Computed values

La2Br4ICl [Amm2], +1.2% shear strain between [010] and [100]; DFT (r2SCAN); mean distance to the nearest neighbour 3.029 Å; shortest distance from Cl to its first shell of neighbours 2.823 Å; longest distance from Cl to its first shell of neighbours 2.823 Å
trigonal Mg3Cd3Se5Te [P3m1, No. 156], -0.8% uniaxial strain along [0001]; hybrid DFT (HSE06); calculated band gap 1.41 eV
tetragonal La4Cu3Zn [P4/mmm, No. 123], at 8 GPa; DFT-PBEsol; volume 21.1 Å³ per atom
TiIrCo2 [P4/mmm]; hybrid DFT (HSE06); density of states within about 0.2 eV of the Fermi level 0.517 states/eV per atom; mean Fermi velocity 4.698 10⁵ m/s
cubic MoMn2Si [Fm-3m, No. 225]; PET-OMAD-S (machine-learned potential); volume 11.7 Å³ per atom
orthorhombic HfZrNi4B4 [Cmmm, No. 65]; hybrid DFT (HSE06); volume 10.1 Å³ per atom
VIr3 [Pm-3m], +1.5% uniaxial strain along [001]; hybrid DFT (HSE06); volume 13.7 Å³ per atom [experiment: unstrained VIr3 (Pm-3m): volume 13.85 Å³/atom (diffraction)]
Ca2Au2PSb [P3m1], at 3 GPa; MS2; density of states within about 0.2 eV of the Fermi level 0.112 states/eV per atom
tetragonal AgAuAl2 [P4mm, No. 99]; DFT (r2SCAN); density 9.007 g/cm³; mean distance to the nearest neighbour 2.641 Å; mean distance from Au to its 6 nearest neighbours 2.696 Å; mean distance from Ag to its 6 nearest neighbours 2.708 Å
hexagonal TiNiSi [P63mc, No. 186]; PET-OMat-S (machine-learned potential); formation energy -0.78 eV per atom
tetragonal TiSiC2 [P-4m2, No. 115], at 4.5 GPa; DFT (LDA); volume 11.2 Å³ per atom
tetragonal LaCuZnGa2 [I-4m2, No. 119]; HSEsol; calculated band gap 0.00 eV
monoclinic Si [C2/m, No. 12], +2% uniaxial strain along [100], other dimensions held; spline MEAM (force field); energy relative to the unstrained cell 3.842 meV/atom; uniaxial stress, positive in tension 3.074 GPa
orthorhombic Hf2Mo [Cmcm, No. 63], on the lattice of Ta2Mo; DFT-PBEsol (remark: without LO-TO splitting); highest zone-center phonon frequency 192 cm⁻¹
monoclinic MgZn3O2S2 [C2, No. 5]; hybrid DFT (HSE06); density 4.195 g/cm³; mean distance to the nearest neighbour 2.075 Å; lattice constant a 11.04 Å; lattice constant b 5.024 Å; lattice constant c 5.052 Å; β of the conventional cell 116.6 °
monoclinic K3In2I5 [C2/m, No. 12]; DFT-PBEsol; mean distance from K to its 6 nearest neighbours 3.488 Å
Ti2GaN [P63/mmc]; DFT-PBEsol; resistivity from phonons at 300 K (in the basal plane) 19.97 μΩ cm; resistivity from phonons at 300 K (along c) 21.20 μΩ cm; electron-phonon coupling constant λ 0.260; electrons' mean free path at 300 K 8.618 nm
Ca2MoO5 [C2], at 3 GPa; HSEsol (remark: without LO-TO splitting); highest zone-center phonon frequency 860 cm⁻¹
cubic TaPtAl [F-43m, No. 216]; MS2; formation energy -0.62 eV per atom
orthorhombic BaMgPt2O6 [Amm2, No. 38]; MACE-MPA-0 (machine-learned potential) (remark: without LO-TO splitting); highest zone-center phonon frequency 603 cm⁻¹
orthorhombic ZrSSe [Pnma, No. 62]; DFT (r2SCAN); calculated band gap 1.10 eV [experiment: ZrSSe (alloy, P-3m1): band gap 1.32 eV (optical absorption)]
rhombohedral In3Ga2P4Sb [R3m, No. 160]; PET-OMAD-S (machine-learned potential) (remark: without LO-TO splitting); highest zone-center phonon frequency 348 cm⁻¹
RhClBr2 [C2/m]; SCAN+rVV10; mean electron effective mass 1.19 electron masses
tetragonal Au2Cu [I4/mmm, No. 139]; MS2; calculated band gap 0.00 eV
BaCaTe2 [P4/mmm]; DFT-PBEsol; volume 37.2 Å³ per atom
trigonal Pb2CdI6 [P-31m, No. 162]; HSE06+D3 (remark: without LO-TO splitting); highest zone-center phonon frequency 118 cm⁻¹
HgIn2SeTe3 [P1]; DFT-PBEsol (remark: without LO-TO splitting); highest zone-center phonon frequency 192 cm⁻¹
monoclinic Sr2SiO4 [P21/m, No. 11], at 4 GPa; MACE-MPA-0 (machine-learned potential); volume 14.5 Å³ per atom
Au2AsPO8 [C2]; r2SCAN+D3(BJ)-ATM; mean electron effective mass 2.84 electron masses
AlInWO6 [P312], -2% biaxial strain in the (10-10) plane; hybrid DFT (HSE06); calculated smallest direct gap 4.041 eV
monoclinic Cu4SnGeS6 [Cm, No. 8], +1% biaxial strain in the (100) plane; DFT (r2SCAN); energy relative to the unstrained cell 1.811 meV/atom; mean in-plane stress, positive in tension 1.498 GPa
tetragonal MgB2GeN4 [I-42m, No. 121], +2.4% uniaxial strain along [100], other dimensions held; DFT (r2SCAN); energy relative to the unstrained cell 5.542 meV/atom; uniaxial stress, positive in tension 8.652 GPa